First-principles data

ordered Ge0.4Si0.6 (space group Imm2, #44) by PET-OMat-S (machine-learned potential) -> atomic volume 21.6 Å^3/atom
ordered In0.5Al0.5N (space group P3m1, #156) by PBE+D3 -> atomic volume 13.0 Å^3/atom
ordered Mg0.5Zn0.5O (space group R3m, #160), -0.75% equibiaxial strain in (10-10) by r²SCAN -> electron effective mass m* 0.28 m_e
TmDyFe4Ni6 (space group Pmmm, #47) by PBE -> atomic volume 13.9 Å^3/atom
Li2BiNbO6 (space group R-3, #148) by PBE -> D_calc 5.910 g/cm^3, mean nearest-neighbour (NN) spacing 1.986 Å, a-axis lattice constant 5.265 Å, c-axis lattice parameter 14.46 Å, mean bond length between the Bi site and its 6 nearest neighbours 2.135 Å
PtCoNiSi6 (space group Imm2) by PBE -> density of electronic states g(E) within roughly 0.2 eV on either side of the Fermi level 0.149 states/eV per atom
IrCr2O6 (space group P42/mnm, #136) by PBE+U -> total magnetic moment per atom 0.57 μB per atom
Fe6GaAs (space group P-6m2, #187), ↑↓↑↓ spin stacking of (0001) planes by PBE -> density of electronic states g(E) within roughly 0.2 eV on either side of the Fermi level 1.030 states/eV per atom, degree of spin polarisation around EF 3.96 %, max. atomic spin moment ms 2.023 μ_B, energy relative to the ferromagnetically initialized state 127.9 meV per Fe atom
CuPt-ordered In0.5Ga0.5Sb, -2% equibiaxial strain in (0001) by PBEsol (remark: without LO-TO splitting) -> highest optical phonon frequency at Γ 210 1/cm
NiAs-type SnCu, -3% [0001] uniaxial strain by PBEsol -> a-axis lattice constant 4.156 Å, c-axis lattice parameter 4.823 Å, D_calc 8.391 g/cm^3, mean nearest-neighbour (NN) spacing 2.548 Å, minimum first-shell coordination distance d_min of Sn 2.685 Å, longest center-to-vertex distance in the Sn coordination polyhedron 2.685 Å; vs measured: unstrained SnCu (NiAs type, P63/mmc): a = 4.198, c = 5.096 Å (298 K)
Cr2Tl (space group I4/mmm, #139), -1.5% equibiaxial strain in (001) by PBEsol -> theoretical band-gap energy 0.00 eV
ordered Mg0.25Zn0.75O (space group Amm2, #38) by GW (G₀W₀@PBEsol) -> theoretical min. direct gap 2.514 eV; vs measured: Mg0.25Zn0.75O (alloy, P63mc): band gap 3.83 eV (film, optical absorption)
Sr2N (space group R-3m, #166) by rSCAN -> density of electronic states g(E) within roughly 0.2 eV on either side of the Fermi level 0.304 states/eV per atom, average band velocity magnitude at EF 4.936 10⁵ m/s
wurtzite SiC, -2% equibiaxial strain in (0001) by HSE06@PBE -> theoretical band-gap energy 2.94 eV; vs measured: unstrained SiC (2H, P63mc): band gap 3.33 eV (indirect)
CrB-type YSi (space group Cmcm), +1.2% biaxial strain in the (100) plane by MACE-MPA-0 (machine-learned potential) -> atomic volume 22.1 Å^3/atom
Cs2HgO2 (space group I4/mmm, #139), -2% equibiaxial strain in (001) by PBE0@PBE -> theoretical band-gap energy 4.28 eV
Mo5B2Si (space group I4/mcm, #140), +2.4% (001) biaxial strain, out-of-plane dimension fixed by MACE-MPA-0 (machine-learned potential) -> strain energy 31.25 meV atom⁻¹, mean in-plane normal stress in the tension-positive convention 15.00 GPa
AlWMo2 (space group P2/m, #10), -0.8% equibiaxial strain in (100) by PBE -> density of electronic states g(E) within roughly 0.2 eV on either side of the Fermi level 0.700 states/eV per atom, average band velocity magnitude at EF 4.076 10⁵ m/s
wurtzite MgTe, +3% (10-10) biaxial strain, out-of-plane dimension fixed by PBEsol -> orientationally averaged effective hole mass (harmonic average) 0.482 m_e
AuAg2PdIn (space group R3m, #160), -1.2% equibiaxial strain in (0001) by r²SCAN -> atomic volume 17.7 Å^3/atom
Mn2GaAlSn2 (space group P4mm) by MACE-MPA-0 (machine-learned potential) -> atomic volume 17.8 Å^3/atom
ordered CsSnCl1.5Br1.5 (space group Pmm2, #25) by WC -> theoretical min. direct gap 0.842 eV; vs measured: CsSnCl1.5Br1.5 (alloy, Pm-3m): band gap 2.26 eV (diffuse reflectance)
InGa5Al2As8 (space group Cm) by PET-OMat-S+D3(BJ) (machine-learned potential) -> B0 65 GPa
Ce2SnO6 (space group P-3m1, #164) by SevenNet-l3i5 (machine-learned potential) -> modulus of rigidity (Hill average) 58.95 GPa, Young's modulus (Voigt–Reuss–Hill average) 159.5 GPa, single-crystal elastic constant C11 255.2 GPa, single-crystal elastic constant C12 137.5 GPa, single-crystal elastic constant C13 154.1 GPa, single-crystal elastic constant C33 226.2 GPa